Computed values

Formula & Space group & Case & Theory & Remark & Result & measured \\
\hline
MgScGa$_{2}$ & No. 123 & - & r²SCAN & - & atomic volume 17.9 Å³ per atom & - \\
beta-tellurium(VI) oxide & - & - & PBEsol & doubtful: two programs disagree under PBEsol & computed band gap 1.31 eV & band gap = 3.25 eV (VF3-type rhombohedral (phase I, beta-TeO3), powder) \\
CdY$_{2}$Ag & No. 225 & - & HSE06 & - & electronic density of states near the Fermi level (within about 0.2 eV) 0.612 states/eV per atom; average band velocity magnitude at E$_{F}$ 5.597 10⁵ m/s & - \\
Mg$_{2}$HgZn$_{2}$Se$_{5}$ & No. 119 & - & r²SCAN & - & directional harmonic mean hole mass ⟨1/m$_{h}$*⟩⁻¹ 0.419 m_e & - \\
O1-NiO2 & P-3m1 & +1.5% shear strain between [11-20] and [0001] & MACE-MPA-0+D3(BJ) (machine-learned potential) & doubtful: it relaxed to a cell whose proportions differ from the given one's by over 8%; without LO-TO splitting & highest phonon wavenumber at q = 0 (without LO–TO splitting) 611 1/cm & - \\
Bi2O2Te & I4/mmm & - & r²SCAN & - & atomic volume 20.4 Å³ per atom & - \\
Sc$_{2}$BN$_{3}$ & No. 12 & - & r²SCAN & - & lowest zone-center optical phonon frequency (negative if imaginary) -303.0 1/cm & - \\
InP (indium monophosphide) & - & - & EV93 & - & computed band gap 1.20 eV & band gap = 1.35 eV (sphalerite, at Γ) \\
NaHSe & Ama2 & - & PBEsol & - & E$_{f}$ -0.57 eV atom⁻¹ & NaHSe (phase not stated): formation enthalpy = -27.8 kcal/mol (298 K) \\
Ca2V2O7 & P-1 & -1.5% uniaxial strain along [010] & r²SCAN & - & longest center-to-vertex distance in the V coordination polyhedron 2.029 Å; mean strain normal to the load axis 0.157 % & - \\
Li$_{9}$NTe$_{3}$ & No. 221 & - & PET-OMat-S (machine-learned potential) & - & atomic volume 17.4 Å³ per atom & - \\
defect chalcopyrite manganese selenogallate & - & -2.4% equibiaxial strain in (001) & PBEsol & - & lowest zone-center optical phonon frequency (negative if imaginary) 68.77 1/cm & - \\
LaIrPt & No. 187 & cell parameters taken from LaIrNi & BLYP & - & electronic density of states near the Fermi level (within about 0.2 eV) 0.429 states/eV per atom; average band velocity magnitude at E$_{F}$ 2.369 10⁵ m/s & - \\
In$_{2}$GaAlAs$_{3}$P & No. 8 & -2% equibiaxial strain in (001) & HSE06 & - & computed minimum direct band gap 1.318 eV; E$_{strained}$ − E$_{unstrained}$ 7.844 meV atom⁻¹; ⟨σ$_{∥}$⟩ (tension positive) -2.579 GPa & - \\
L12 NbRu3 & Pm-3m & -2.4% biaxial strain in the (111) plane & r²SCAN & - & lattice constant a 3.831 Å; calculated density 11.71 g/cm³; average distance from each atom to its closest neighbor 2.672 Å; shortest Nb nearest-neighbour distance 2.672 Å; longest center-to-vertex distance in the Nb coordination polyhedron 2.745 Å; strain perpendicular to the (111) plane 1.582 % & - \\
Al$_{3}$Ga$_{2}$P$_{3}$Se$_{3}$ & No. 25 & - & MACE-MPA-0 (machine-learned potential) & - & shear modulus (VRH average) 29.49 GPa; Hill-averaged Young's modulus 75.33 GPa; highest zone-center phonon frequency of the computed cell 417.1 1/cm; ΔH$_{mix}$ relative to Ga$_{5}$P$_{3}$Se$_{3}$ (Pmm2) and Al$_{5}$P$_{3}$Se$_{3}$ (Pmm2) -5.333 meV atom⁻¹; Poisson's ratio (Voigt–Reuss–Hill average) 0.277; v$_{L}$ (polycrystal) 5.138 km s⁻¹ & - \\
MgCd$_{2}$Ir$_{9}$ & No. 44 & - & r²SCAN & - & mean interatomic distance between cadmium and its 12 nearest neighbouring atoms 2.781 Å & - \\
B$_{4}$P$_{3}$Sb & No. 38 & - & r²SCAN & - & computed minimum direct band gap 0.731 eV & - \\
MgCu2In2S5 & Cm & - & r2SCAN+D3(BJ) & - & atomic volume 21.2 Å³ per atom & - \\
TaRu3Co2 & P-6m2 & - & PBEsol & - & atomic volume 13.1 Å³ per atom & - \\
Pb$_{3}$CdSnS$_{5}$ & No. 160 & +1% strain applied along the [0001] axis & HSE06 & - & atomic volume 24.9 Å³ per atom & - \\
Y2SiTe & I41/amd & on the lattice of Y2SiSe & WC & - & electronic density of states near the Fermi level (within about 0.2 eV) 0.209 states/eV per atom & - \\
Y$_{6}$AsPSe$_{4}$ & No. 12 & - & N12 & - & electronic density of states near the Fermi level (within about 0.4 eV) 0.400 states/eV per atom & - \\
GeS2 & P21/c & - & SCAN+rVV10 & - & E$_{f}$ -0.43 eV atom⁻¹ & GeS2 (phase not stated): formation enthalpy = -125.4 kJ/mol, or -0.4332 eV/atom (298 K) \\
RbIrSe$_{2}$ & No. 160 & - & r²SCAN & - & E$_{f}$ -0.74 eV atom⁻¹ & - \\
CsPbTlCl6 & P312 & - & LDA & doubtful: it relaxed to a cell whose proportions differ from the given one's by over 8% & atomic volume 33.6 Å³ per atom & - \\
HfRu$_{2}$P$_{2}$ & No. 139 & - & HSE06 & without LO-TO splitting & highest phonon wavenumber at q = 0 (without LO–TO splitting) 558 1/cm & - \\
Zr2BiSb & R3m & -2.25% uniaxial strain along [0001] & r²SCAN & - & atomic volume 25.7 Å³ per atom & - \\
cubic titanium(IV) oxide & No. 225 & - & SCAN+rVV10 & - & E$_{f}$ -3.21 eV atom⁻¹ & TiO2 (phase not stated): formation enthalpy = -939.7 kJ/mol, or -3.246 eV/atom (298.15 K) \\
CdHg$_{2}$Zn$_{2}$Se$_{5}$ & No. 119 & +2% equibiaxial strain in (001) & PBEsol & - & E$_{strained}$ − E$_{unstrained}$ 3.227 meV atom⁻¹; ⟨σ$_{∥}$⟩ (tension positive) 0.983 GPa & - \\
Lu$_{2}$BiSbO$_{6}$ & No. 146 & - & r²SCAN & - & E$_{f}$ -2.55 eV atom⁻¹ & - \\
Y$_{2}$PdAg & No. 123 & -2% equibiaxial strain in (110) & PET-OMat-S (machine-learned potential) & - & E$_{strained}$ − E$_{unstrained}$ 6.955 meV atom⁻¹; ⟨σ$_{∥}$⟩ (tension positive) -2.481 GPa & - \\